Computed values

Q: What does r2SCAN give for CrRu<sub>2</sub>ZnGa [#59] (SL with (m, n) = (2, 2))?
A: The E<sub>form</sub> is -0.09 eV/atom.

Q: What does SevenNet-l3i5 (machine-learned potential) give for ScTiRuCo [P4mm]?
A: The E<sub>form</sub> is -0.62 eV/atom.

Q: What does OFR2 give for Pd<sub>3</sub>Al [#221]?
A: The E<sub>form</sub> is -0.59 eV/atom.

Task: estimate the r2SCAN result for Co<sub>2</sub>CuAl<sub>3</sub> [#65] (remark: doubtful: it includes the strain energy of another functional's geometry).
Answer: E<sub>form</sub> -0.43 eV/atom

Q: What does PBEsol give for ScHfRuCo [#99]?
A: The E<sub>form</sub> is -0.55 eV/atom.

Task: estimate the AM05 result for TiCo [#221] (remark: doubtful: it includes the strain energy of another functional's geometry).
Answer: E<sub>form</sub> -0.39 eV/atom
In experiments on TiCo (Pm-3m), the formation enthalpy is -82.6 kJ/mol (298 K, direct synthesis calorimetry).

Q: What does PET-OMat-S (machine-learned potential) give for inverse Heusler Fe2CoSi [F-43m]?
A: The E<sub>form</sub> is -0.37 eV/atom.

Task: estimate the PBEsol result for Ag2ZnCdInGa [Pm] (2 + 2 superlattice) (remark: doubtful: the cells may differ in a second way, such as a distortion that only some of them made, so their differences needn't come from the stated change).
Answer: E<sub>form</sub> 0.01 eV/atom

Q: What does PBEsol give for CuAl<sub>2</sub>Ru<sub>2</sub> [#13] (SL with (m, n) = (2, 2))?
A: The E<sub>form</sub> is -0.21 eV/atom.

Q: What does r2SCAN give for MoWRhCo [#47] (SL with (m, n) = (2, 2))?
A: The E<sub>form</sub> is 0.01 eV/atom.

Task: estimate the HSE06 result for NaCaSb [F-43m].
Answer: E<sub>form</sub> -0.87 eV/atom

Task: estimate the PBEsol result for AgAuGa2S4 [I-4] (1 + 1 superlattice).
Answer: E<sub>form</sub> -0.45 eV/atom

Q: What does HSE06 give for CdHgMg<sub>4</sub>S<sub>2</sub>Te<sub>3</sub>Se [#8] (SL with (m, n) = (2, 2))?
A: The E<sub>form</sub> is -0.97 eV/atom.

Task: estimate the SevenNet-0 (machine-learned potential) result for ZrTa3AlSn [Amm2] (2 + 2 superlattice).
Answer: E<sub>form</sub> -0.03 eV/atom

Q: What does HSE06 give for CdZn<sub>2</sub>BiSb [#164] (SL with (m, n) = (2, 2)) (remark: doubtful: it includes the strain energy of another functional's geometry)?
A: The E<sub>form</sub> is 0.02 eV/atom.

Task: estimate the r2SCAN result for Sc<sub>6</sub>AsPS<sub>4</sub> [#47] (SL with (m, n) = (1, 1)).
Answer: E<sub>form</sub> -1.99 eV/atom